Calculated properties

Within PW91, HfTiGe2Si2 (F222) is found to have a theoretical band-gap energy of 0.00 eV.

Measurements on unstrained ScB2 (P6/mmm) find a volume of 10.08 Å³/atom (diffraction). Within r²SCAN, AlB2-type ScB2 (P6/mmm) (-1% uniaxial strain along [1-100]) is found to have an average volume per atom of 10.0 Å3/atom.

When unstrained Hf2Au (I4/mmm) is measured, the volume is 20.19 Å³/atom (diffraction). Hf2Au (I4/mmm) (+4.5% biaxial strain in the (001) plane) was studied in PET-OMat-S (machine-learned potential), where its average volume per atom equals 21.0 Å3/atom.

As measured, LiGe (I41/a) has a density of 3.75 g/cm³. Within r²SCAN, LiGe (Immm) is found to have a density ρ of 3.332 g/cm3, a mean distance to the closest neighbouring atom of 2.450 Å, a lattice parameter along the a axis of 4.290 Å, a lattice constant b of 5.552 Å, a c-axis lattice parameter of 6.660 Å and an average distance from the Ge site to its first coordination shell of 2.311 Å.

trigonal Al2InN4Sc (P3m1) (under an applied pressure of 9 GPa) was studied in HSE, where its theoretical direct band gap equals 2.823 eV.

Within GGA-PBE, MgZn3S4 (P3m1) (-1.5% biaxial strain in the (0001) plane) is found to have an average volume per atom of 20.9 Å3/atom.

monoclinic Al4AsP2Sb (Cm) (in the Ga4P2AsSb lattice) was studied in GGA-PBE, where its theoretical band-gap energy equals 0.72 eV.

monoclinic S3SeW2 (Cm) was studied in GFN1-xTB (tight binding), where its average volume per atom equals 17.3 Å3/atom.

Within GGA-PBEsol, tetragonal OSe4Sr5 (I4/mmm) is found to have an average volume per atom of 27.6 Å3/atom.

In the lab, BiO4Sb (C2/c) shows a volume of 12.86 Å³/atom (293 K, diffraction). monoclinic BiO4Sb (P2_1/c) was studied in GGA-PBEsol, where its average volume per atom equals 14.8 Å3/atom.

Experimentally, OSn (P4/nmm) has a formation enthalpy of -286 kJ/mol (tetragonal). tetragonal OSn (input geometry: Cmca, form 2) was studied in rev-vdW-DF2, where its enthalpy of formation equals -1.45 eV atom⁻¹.

Within LDA, SnS2 (P42/mnm) is found to have an average volume per atom of 22.7 Å3/atom.

trigonal Mo2SSe3 (P-3m1) (P-3m1 ordering, 5% unlike pairs) was studied in PBE+D2 (remark: doubtful: it includes the strain energy of another functional's geometry), where its enthalpy of formation equals -0.71 eV atom⁻¹.

tetragonal MgO4Sn3 (P4mm) was studied in revTPSS, where its directionally averaged hole effective mass (harmonic mean) equals 0.893 m_0.

triclinic CoLi2O4Ti (P1) (P1-type ordering) was studied in rigid-ion Morse (force field) (remark: not the ground state), where its bulk elastic modulus equals 130 GPa.

tetragonal HfO4Zr (I4_1/a) ((001) in-plane biaxial strain of +3%) was studied in TPSS, where its electron band mass equals 0.82 m_0.